formula & symmetry & system & experiment & theory & remark & result \\
\hline
1T-hafnium disulfide & P-3m1 & +1.2% uniaxial strain along [1-100] & - & rev-vdW-DF2 & - & strain energy 1.249 meV per atom; uniaxial stress σ (positive in tension) 1.619 GPa \\
AuPt2Y2Ca & I4mm & - & - & OFR2 & - & volume per atom 21 Å^3/atom \\
PtRh4Ti5 & P4/mmm & - & - & PET-OMat-S (machine-learned potential) & doubtful: the cell is unstable against strain in DFT & stiffness matrix element C11 172.3 GPa; stiffness matrix element C12 218.4 GPa; stiffness matrix element C13 145.7 GPa; stiffness matrix element C33 270.6 GPa; stiffness matrix element C44 46.33 GPa \\
NbTa5C4 & P4/m & - & - & AM05 & - & volume per atom 12 Å^3/atom \\
AgCu2RbTeSe & Cm & - & - & HSE06 & - & frequency of the highest optical mode at Γ in the computed cell 297.4 cm^-1; excess enthalpy over a mechanical mixture of P3m1 RbCu3TeSe and P3m1 RbAg3TeSe -4.39 meV per atom \\
Al2Ti6C & P-62m & - & - & r²SCAN & - & electrical resistivity at 300 K 46 micro-ohm cm \\
InAl4AsSb4 & R3m & - & - & PET-OMat-S (machine-learned potential) & - & volume per atom 30 Å^3/atom \\
Si3C2Ge & I-4m2 & -1.5% biaxial strain in the (100) plane & - & GGA-PBEsol & - & volume per atom 13 Å^3/atom \\
RbNaCdF6 & P312 & - & - & LDA & doubtful: it relaxed to a cell whose proportions differ from the given one's by over 8% & volume per atom 17 Å^3/atom \\
V2Zr2CN3 & Cmmm & - & - & HISS & - & density of electronic states g(E) within roughly 0.2 eV on either side of the Fermi level 0.132 states/eV per atom \\
Heusler SnFeCo2 & - & - & - & HSE06 & - & volume per atom 13 Å^3/atom \\
GaCuRhMg & F-43m & - & - & GGA-PBEsol & - & bulk modulus B 137 GPa \\
PbCu2Y & Fm-3m & - & - & GGA-PBEsol & without LO-TO splitting & ω_max(Γ) 168 cm^-1 \\
CuAsS & P-3m1 & - & - & optB86b-vdW & - & density of electronic states g(E) within roughly 0.2 eV on either side of the Fermi level 0.279 states/eV per atom \\
Bi2Se3 & P21/m & -1.5% biaxial strain in the (100) plane & unstrained Bi2Se3 (R-3m): volume = 28.38 Å³/atom (diffraction) & PET-MAD-S 1.6 (machine-learned potential) & - & volume per atom 31 Å^3/atom \\
SnAu3NiAg & R3m & - & - & HSE06 & doubtful: the cell and its end members may not have kept one structure & excess enthalpy over a mechanical mixture of F-43m AgNi4Sn and F-43m AgAu4Sn 27.58 meV per atom \\